First-principles data

We ran PET-OMat-S (machine-learned potential) on cubic MgO$_2$ (-3% biaxial strain in the (001) plane) and found that its directionally averaged lattice thermal conductivity κ$_L$ at room temperature is 31.64 W m⁻¹ K⁻¹ and its isotopically pure lattice thermal conductivity κ$_{pure}$ at room temperature, averaged over x, y and z is 33.12 W m⁻¹ K⁻¹.
We ran PET-OMat-S (machine-learned potential) on CdTe (+1% uniaxial strain along [001]) and found that its directionally averaged lattice thermal conductivity κ$_L$ at room temperature is 5.944 W m⁻¹ K⁻¹, its lattice thermal conductivity κ$_⊥$ (normal to c) at room temperature is 5.918 W m⁻¹ K⁻¹, its phonon thermal conductivity along the c-axis at room temperature is 5.997 W m⁻¹ K⁻¹ and its isotopically pure lattice thermal conductivity κ$_{pure}$ at room temperature, averaged over x, y and z is 6.050 W m⁻¹ K⁻¹. Experimentally, unstrained CdTe (F-43m) has a thermal conductivity of 6.28 W/(m K) and a thermal conductivity of 7.5 W/(m K) (300 K). Experimentally, unstrained CdTe (zincblende, F-43m) has a thermal conductivity of 0.06 W/(cm K).